First-principles data

crystal	space group	system	theory	volume [Å³ per atom]	measured
ZrTi7N4	Cm	-1% biaxial strain in the (001) plane	DFT (PBEsol)	12.4	-
Pt2Ge	P63/mmc, hexagonal	-	DFT (PBEsol)	15.4	-
Cs2AuSbCl6	P4/mmm, tetragonal	-	DFT (PBEsol)	30.2	-
GeSiN2O	Cc, monoclinic	biaxially strained by +1.5% in the (100) plane	PET-OMAD-S (machine-learned potential)	13.2	-
tetragonal CsO2	-	-	rVV10	22.6	volume 24.55 Å³/atom (diffraction)
TiSi	Cmmm, orthorhombic	biaxially strained by +2.4% in the (100) plane	DFT (PBEsol)	14.4	-
ordered Sc0.75Al0.25N	I4/mmm, tetragonal	biaxially strained by +0.5% in the (001) plane	DFT (r2SCAN)	10.8	-
Cd3ZnO4	P-6m2	-	DFT (LDA)	13.9	-